Calculated properties

1. C4 N5 S3 (#2), [010] axis strained uniaxially by +1%: HSE06+D3(BJ) computed VBM–CBM gap 0.0 eV
2. A15 Ti3Ir (#223), [001] axis strained uniaxially by -1%: r2SCAN meta-GGA theoretical density 8.946 g/cm^3, average nearest-neighbour interatomic distance 2.565 Å, shortest Ti nearest-neighbour distance 2.473 Å, distance from Ti to its farthest first-shell neighbor 3.067 Å, mean transverse strain ε_trans 0.493 %
3. VO2(R): r2SCAN meta-GGA atomic volume 10 Å³ per atom; vs experiment: volume = 9.77 Å³/atom (diffraction)
4. Ag1 Cu1 (#166), [0001] axis strained uniaxially by +1.5%: MACE-MPA-0 (machine-learned potential) atomic volume 15 Å³ per atom
5. Cr1 Ge1 Rh2 (#139): MACE-MPA-0 (machine-learned potential) B0 207 GPa
6. WAg5Zn4 (P4/mmm): r2SCAN meta-GGA theoretical density 10.46 g/cm^3, average nearest-neighbour interatomic distance 2.780 Å, a-axis length 2.782 Å, lattice constant c 20.19 Å, mean W-site bond distance (CN = 12) 2.877 Å
7. BaCaSr2Zn2Bi4 (Cm), +3% biaxial strain in the (001) plane: HSE06 hybrid DFT computed VBM–CBM gap 0.3 eV
8. Bi1 Ga1 In4 P4 (#160), -1% isotropic strain within the (0001) plane: r2SCAN meta-GGA atomic volume 26 Å³ per atom
9. At6 C6 (#14): rVV10 G_Hill 11.45 GPa, Young's modulus (Voigt–Reuss–Hill average) 29.55 GPa, polycrystalline Poisson's ratio ν (Hill average) 0.290, longitudinal sound speed in the polycrystalline material 2.372 km s⁻¹, polycrystalline transverse sound velocity 1.289 km s⁻¹
10. Fe10InSn (C2/m): WC mean density of states in a window of roughly ±0.4 eV centred on EF 0.871 states/eV per atom, degree of spin polarisation around EF -24.49 %, largest single-site spin moment (m_max) 2.564 μ_B
11. Ba2Zn7Cd (P-4m2), -2% uniaxial strain along [110]: r2SCAN meta-GGA mean density of states in a window of roughly ±0.2 eV centred on EF 0.646 states/eV per atom, energy difference ΔE with respect to the unstrained lattice 0.029 meV per atom, uniaxial normal stress (compression negative) -0.163 GPa
12. C1 O3 Pb1 (#59), at p = 8 GPa: HSE06+BSE Eb^exc of the direct-exciton ground state 0.719 eV, BSE refractive index at 589 nm 2.309; vs experiment: C1 O3 Pb1 (cerussite, Pnma) at ambient pressure: refractive index = 2.08 (at 589 nm, single value)
13. GaCuS2 (R-3m): revTPSS electron effective mass 0.31 mₑ; vs experiment: GaCuS2 (I-42d): electron mass = 0.13 m_e (phase-shift-difference)
14. Mg1 Se1 Sn1 Te1 (#186), in the unit cell of CdSnSeTe: HLE17 electron effective mass 0.48 mₑ
15. O1 Ti3 Zr1 (#221): DFT (PBEsol) polycrystalline Poisson's ratio ν (Hill average) 0.299, longitudinal sound speed in the polycrystalline material 6.554 km s⁻¹, polycrystalline transverse sound velocity 3.509 km s⁻¹, Debye characteristic temperature from elastic data 475.6 K
16. C2 Ta1 V2 (#71): HSE06 hybrid DFT (remark: without LO-TO splitting) highest-frequency Γ mode without LO–TO splitting 743 cm^-1
17. Ag6 Ni1 (#166), in the unit cell of PdAg6: vdW-DF-C09 mean density of states in a window of roughly ±0.2 eV centred on EF 0.395 states/eV per atom
18. S1 Te3 Ti2 (#6): vdW-DF mean density of states in a window of roughly ±0.2 eV centred on EF 0.403 states/eV per atom
19. Co3 Cu1 Pt1 (#160): SevenNet-0 (machine-learned potential) atomic volume 12 Å³ per atom
20. Bi4 Cu1 Pd3 Sr2 (#115), [100] axis strained uniaxially by -1.6%: HISS mean density of states in a window of roughly ±0.2 eV centred on EF 0.382 states/eV per atom, uniaxial normal stress (compression negative) -0.524 GPa
21. Pb5STe2Se2 (Imm2), +1.5% uniaxial strain along [010]: LAK computed lowest direct band-gap energy E_dir 0.968 eV
22. Ti6PtIn (Pm-3), at 6 GPa: optB88-vdW atomic volume 16 Å³ per atom
23. Na2ScInCl6 (R3), R3 order with 38% unlike pairs: HSE06 hybrid DFT computed VBM–CBM gap 3.6 eV
24. Ga2 Nb1 Ti2 (#127): DFT (PBEsol) B0 143 GPa
25. Ir7Zn (Fm-3m): GFN1-xTB (tight binding) G_Hill 109.0 GPa, Young's modulus (Voigt–Reuss–Hill average) 275.2 GPa, c11 298.5 GPa, c12 140.6 GPa, c44 135.2 GPa, polycrystalline Poisson's ratio ν (Hill average) 0.263
26. C6H11NO2 (#33): TASK computed lowest direct band-gap energy E_dir 6.072 eV
27. PdAu8 (I4/mmm): r2SCAN meta-GGA computed VBM–CBM gap 0.0 eV
28. V2CrMo3Mn6 (I4mm), at 6 GPa: MACE-MPA-0 (machine-learned potential) atomic volume 12 Å³ per atom
29. Ca1 S2 Sn1 (#227): DFT (PBEsol) directionally averaged hole effective mass (harmonic mean) 0.499 mₑ, configurational energy (P4/mmm ordering taken as zero) 48.75 meV per atom
30. Mo1 S2 Se2 Ta1, 2D slab, uniaxially strained by +1% along a shortest lattice vector: MACE-MPA-0 (machine-learned potential) energy difference ΔE with respect to the unstrained lattice 0.799 meV per atom, in-plane uniaxial stress (+ tensile, − compressive) 0.789 N/m
31. H6 Pd1 Sr1 (#166), in the unit cell of SrNiH6: DSH photon energy at which the absorption coefficient reaches 10 μm⁻¹ 3.558 eV, 589 nm reflectivity 17.44 %, 589 nm refractive index 2.434, optical constant k at λ = 589 nm 0.000, 193 nm refractive index 1.738, optical constant k at λ = 193 nm 1.280
32. Hf2Zr2N3 (R3m): WC mean density of states in a window of roughly ±0.2 eV centred on EF 0.641 states/eV per atom